As measured, La2Pd2O5 (P42/m) has a volume of 14.05 Å³/atom (diffraction).
Q: What does r2SCAN+D3(BJ)-ATM give for La2Pd2O5 [P42/m]?
A: The cell volume per atom is 14 A^3/atom.

Q: What does BEEF-vdW give for monoclinic V10TiZr [C2/m, monoclinic]?
A: The formation energy is 0.1 eV atom⁻¹.

Task: estimate the DFT-HSE06 result for monoclinic Sn2Zn2As3Sb [C2, monoclinic] (-0.8% biaxial strain parallel to (001)).
Answer: cell volume per atom 27 A^3/atom

Q: What does PET-OMat-S (machine-learned potential) give for TaTiSi [P-62m]?
A: The lowest Γ-point phonon frequency excluding acoustic modes (imaginary reported as negative) is 117.4 1/cm.

Q: What does DFT-PBEsol give for TiSiC2 [Pmn21]?
A: The B0 is 189 GPa.

Q: What does HISS+SOC give for monoclinic La2Zn [C2/c, monoclinic]?
A: The calculated band-gap energy is 0.0 eV.

Q: What does DFT-r2SCAN give for monoclinic SnCaP2O8 [C2/m, monoclinic] (remark: without LO-TO splitting)?
A: The highest phonon wavenumber at q = 0 (without LO–TO splitting) is 1219 1/cm.

Task: estimate the AM05 result for tetragonal La3O4Br [P4/mmm, tetragonal] (using the Ac3O4Br cell parameters).
Answer: calculated band-gap energy 3.1 eV

Q: What does DFT-HSE06 give for rhombohedral In3B2As5 [R3m, rhombohedral]?
A: The calculated band-gap energy is 0.0 eV.

Task: estimate the MACE-MPA-0 (machine-learned potential) result for rhombohedral HgMgO2 [R-3m, rhombohedral] (at 16 gigapascals).
Answer: cell volume per atom 12 A^3/atom

Q: What does rVV10 give for rhombohedral LaF2I [R-3m, rhombohedral]?
A: The cell volume per atom is 23 A^3/atom.

Task: estimate the MACE-MPA-0 (machine-learned potential) result for Cu2GeS2Se [Imm2] (+0.5% biaxial strain in the (001) plane) (remark: without LO-TO splitting).
Answer: highest phonon wavenumber at q = 0 (without LO–TO splitting) 325 1/cm

Task: estimate the DFT-r2SCAN result for tetragonal CoWZrSi2 [I-4m2, tetragonal] (+3% biaxial strain parallel to (110)).
Answer: strain component in the direction normal to (110) -1.785 %

Task: estimate the PBEsol+DMFT result for tetragonal Pt8Mn [I4/mmm, tetragonal] (under +2.25% shear between [100] and [001]).
Answer: largest long-lived d-shell local moment in the paramagnetic state 3.969 μB and maximum instantaneous local moment of a d shell 4.074 μB

Task: estimate the DFT-PBEsol result for V2WMo [Fm-3m] (at 3 GPa).
Answer: mean density of states in a window of roughly ±0.2 eV centred on EF 0.695 states/eV per atom and average Fermi velocity 6.434 10⁵ m/s

In experiments on unstrained InAgTe2 (I-42d), the smallest direct gap is 1.12 eV (300 K, absorption).
Task: estimate the DD-r2SCANH result for tetragonal InAgTe2 [I-42m, tetragonal] (+1% (110) biaxial strain, out-of-plane dimension fixed).
Answer: calculated direct gap Eg,dir 1.928 eV

Task: estimate the PET-MAD-S 1.6 (machine-learned potential) result for monoclinic W3Ge5As [C2, monoclinic].
Answer: arithmetic mean of the Voigt and Reuss shear moduli 102.1 GPa, E_Hill 257.3 GPa, Hill-averaged Poisson ratio 0.259, longitudinal acoustic velocity (polycrystalline average) 5.077 km s⁻¹, polycrystalline transverse sound velocity 2.894 km s⁻¹ and elastic Debye temperature θD 388.5 K

Q: What does DFT-r2SCAN give for TaSbV2O10 [Amm2] (remark: without LO-TO splitting)?
A: The highest phonon wavenumber at q = 0 (without LO–TO splitting) is 1002 1/cm.

Q: What does DFT-PBEsol give for tetragonal InGd5 [P4/mmm, tetragonal]?
A: The polycrystalline transverse sound velocity is 1.624 km s⁻¹ and the elastic Debye temperature θD is 174.4 K.

Task: estimate the DFT (LDA) result for orthorhombic TiTa5N6 [Imm2, orthorhombic].
Answer: mean density of states in a window of roughly ±0.4 eV centred on EF 0.133 states/eV per atom

Task: estimate the PET-MAD-S 1.6+D3(BJ) (machine-learned potential) result for tetragonal CuNa2RbO2 [I4mm, tetragonal].
Answer: lowest Γ-point phonon frequency excluding acoustic modes (imaginary reported as negative) 63.81 1/cm

Q: What does PET-MAD-S 1.6 (machine-learned potential) give for orthorhombic Al2ZnAgCa [Imm2, orthorhombic]?
A: The lowest Γ-point phonon frequency excluding acoustic modes (imaginary reported as negative) is 88.72 1/cm.

Task: estimate the DFT-r2SCAN result for cubic AuCa2Sb [Fm-3m, cubic].
Answer: calculated direct gap Eg,dir 0.515 eV

Q: What does DFT-r2SCAN give for tetragonal Hg2STe [P-4m2, tetragonal] (+1% biaxial strain parallel to (001))?
A: The unit cell dimension a is 4.478 Å, the cell length c is 6.132 Å, the crystallographic density Dx is 7.575 g/cm^3, the mean NN distance is 2.669 Å, the min. Hg–1NN distance is 2.621 Å and the maximum first-shell bond length around mercury is 2.813 Å.

Task: estimate the r2SCAN-L result for orthorhombic NbTi [Cmmm, orthorhombic].
Answer: cell volume per atom 17 A^3/atom

Task: estimate the MACE-MPA-0 (machine-learned potential) result for tetragonal AlAgSiO4 [I-4, tetragonal].
Answer: C44 36.15 GPa, Hill-averaged Poisson ratio 0.301, longitudinal acoustic velocity (polycrystalline average) 5.367 km s⁻¹, polycrystalline transverse sound velocity 2.861 km s⁻¹ and elastic Debye temperature θD 393.1 K

Task: estimate the PBEsol+DMFT result for tetragonal Sn3Fe4 [I4/mmm, tetragonal].
Answer: largest long-lived d-shell local moment in the paramagnetic state 2.158 μB and maximum instantaneous local moment of a d shell 2.496 μB

Q: What does PBEsol+U give for orthorhombic NiMg2O3 [Immm, orthorhombic] (ε_[100] = -0.5%, uniaxial)?
A: The cell volume per atom is 9 A^3/atom.

Task: estimate the DSH result for LiTaN2 [I-42d] (on the lattice of LiVN2).
Answer: calculated band-gap energy 3.4 eV

Measurements on SiP (Cmc21) at ambient pressure find a band gap of 1.71 eV.
Task: estimate the HSE06+D3(BJ) result for rhombohedral SiP [R3m, rhombohedral] (at 1 gigapascals).
Answer: calculated direct gap Eg,dir 2.634 eV

Task: estimate the DFT-PBEsol result for trigonal Cu2NaKSe2 [P-3m1, trigonal] (-2% biaxial strain parallel to (0001)).
Answer: strain energy 9.194 meV per atom and average in-plane normal stress (+ tensile, − compressive) -3.568 GPa

Q: What does optB88-vdW give for HfPtSn2S8 [C2/m]?
A: The calculated band-gap energy is 0.6 eV.